DFT results

Calculations on L10 PtNi (#123) with r²SCAN (remark: doubtful) yield a largest spin moment on one atom of 0.930 μB. Measurements on Ni0.5Pt0.5 (alloy, Fm-3m) find an ordered moment of 0.28 μB (for Ni, magnetic diffuse neutron scattering).
Calculations on V₃Tl₂La₂O₁₀ (#139) with PBE+U yield a largest spin moment on one atom of 1.010 μB.
With r²SCAN, we obtain for Co₂Si (#225) ((001)-layered antiferromagnetic order) a largest spin moment on one atom of 0.000 μB.
Calculations on MnLiC₂O₆ (#148) with r²SCAN yield a largest spin moment on one atom of 4.050 μB.
Calculations on ordered Ba₀.₅Sr₀.₅MnO₃ (#187) with PBE0 (remark: not the ground state) yield a largest spin moment on one atom of 2.928 μB.
Calculations on H₄CoO₂BrCl (#8) with MS2 yield a largest spin moment on one atom of 2.672 μB.
Calculations on VW₃S₅Se₃ (#156) ((0001) biaxial strain, ε = +3%) with HSE06 yield a largest spin moment on one atom of 1.265 μB.
Calculations on Co₂CaB₂O₆ (#108) with PBE+U yield a largest spin moment on one atom of 2.680 μB.
With PBEsol, we obtain for ZnCoSiO₄ (#74) ((100) biaxial strain, ε = +1%) a largest spin moment on one atom of 2.493 μB, an energy relative to the unstrained cell of 2.130 meV/atom and a mean in-plane stress, positive in tension of 3.583 GPa.
Calculations on K2NiFeF7 (Imma) with PBE+U yield a largest spin moment on one atom of 4.420 μB.
With PBE, we obtain for MgNi6Ge6 (P6/mmm) a largest spin moment on one atom of 0.000 μB.
Calculations on KCoF3 (P4/mmm) (-3% uniaxial strain along [100], other dimensions held) with HSEsol yield a largest spin moment on one atom of 2.762 μB. As measured, unstrained KCoF3 (P4/mmm) has an ordered moment of 3.33 μB (powder, for Co, neutron diffraction).